Simulation summary

Ge2C3 (C2/m) by MS0 → strong-absorption edge at α = 10 × 10⁴ cm⁻¹ 2.788 eV, reflectivity R(λ = 589 nm) 29.75 %, n(589 nm) 3.399, extinction coefficient κ (λ = 589 nm) 0.046, n(193 nm) 3.018, extinction coefficient κ (λ = 193 nm) 2.496
B4 Co1 Cr6 Fe1 (Amm2), -0.8% equibiaxial strain in (001) by DFT (r2SCAN) → volume 8.9 Å³/atom
Pt3 V1 (Pmmn) by hybrid DFT (HSE06) (remark: doubtful: it includes the strain energy of another functional's geometry) → E_form -0.54 eV per atom; vs measured: Pt3 V1 (I4/mmm): formation enthalpy -110 kJ/mol (direct synthesis calorimetry at 1473 K)
CaAu5Si2 (Immm), +0.5% uniaxial strain along [010] by HSE12s+SOC → calculated electronic band gap 0.00 eV
C6H16Cu2N2O12 (P-1) by r2SCAN+rVV10 → calculated min. direct gap 0.508 eV
C2 Ga1 Sb1 Sc4 (P-6m2) by PET-OMat-S (machine-learned potential) → C44 51.20 GPa, Poisson's ratio from the Hill-averaged bulk and shear moduli 0.221, aggregate compressional wave velocity V_P 6.062 km/s, polycrystalline transverse sound velocity 3.627 km/s, θ_D from elastic constants 457.8 K
S1 Se1 Te2 Zn4 (Cm), -0.8% strain applied along the [001] axis by DSH → calculated electronic band gap 2.15 eV
As4 B1 Ga4 P1 (Imm2) by SCAN (remark: doubtful: it includes the strain energy of another functional's geometry) → E_form -0.22 eV per atom
Mo1 Nb1 W5 (Fmm2), ε_biax = +2% in the (010) plane, all other strains zero by HSE03 → calculated electronic band gap 0.00 eV
Bi3 Cs1 Rb1 (Fmmm) by PET-OMAD-S (machine-learned potential) → E_form -0.30 eV per atom
Ag1 Co1 (P2_1/m) by DFT (r2SCAN) → E_form 0.36 eV per atom
ZnN2 (C2/m), on the lattice of HgN2 by hybrid DFT (HSE06) → calculated min. direct gap 1.209 eV